Formula & Space group & Method & Calculated lowest direct band-gap energy E$_{dir}$ [eV] & measured \\
\hline
MgZn2O3 & P63mc & HSE06 & 3.002 & MgZn2O3 (alloy, P63mc): band gap = 3.99 eV (film, optical transmission) \\